Calculated properties

With r²SCAN, we obtain for PuFe$_{4}$P$_{12}$ (Im$\bar{3}$, cubic) a volume of 13.7 A^3/atom.
With HSE, we obtain for NaNdS2 (R-3m) (remark: 4f levels left out) a theoretical E$_{gap}$ of 3.06 eV.
With r²SCAN, we obtain for PdBi$_{2}$ (Pnnm, orthorhombic) a volume of 26.7 A^3/atom. In the lab, PdBi2 (I4/mmm) shows a volume of 24.46 Å³/atom (diffraction).
With r²SCAN with spin-orbit coupling, we obtain for PbPtBr$_{6}$ (P4$_{2}$/m, tetragonal) a VBM spin splitting (r2SCAN) of 0.000 meV, a r2SCAN-calculated Rashba SOC parameter α of the VB edge of 0.00 eV Å, a CBM spin splitting (r2SCAN) of 0.000 meV, a Rashba parameter at the conduction band minimum (r2SCAN) of 0.00 eV Å and a valley splitting at the valence band maximum (r2SCAN) of 0.000 meV.